Simulation summary

| Formula | Symmetry | Case | experiment | Functional | Theoretical Eg [eV] |
|---|---|---|---|---|---|
| wurtzite BN | - | P = 8 GPa | BN (hexagonal, P63/mmc) at ambient pressure: band gap 6.5 eV (approximate value) | B3LYP | 7.3 |
| SnS | Pnma, no. 62 | - | band gap 1.15 eV (orthorhombic layered, 80 K, optical absorption) | mBJ+SOC | 0.9 |
| Ti3W3Al2C4 | P3m1 | - | - | GGA-PBE | 0.0 |
| ZnGeNAs | P3m1 | - | - | SCAN | 0.0 |
| ZnHg2STe2 | P3m1, no. 156 | - | - | r2SCAN meta-GGA | 0.0 |
| Sr2RuNbO6 | I4/m, no. 87 | +1.5% isotropic strain within the (001) plane | - | GGA-PBEsol | 0.0 |
| rutile SnO2 | - | - | band gap 3.5 eV (rutile) | r2SCAN+rVV10 | 1.8 |
| CdInAlO4 | - | sheet | - | HSE06@PBE | 1.7 |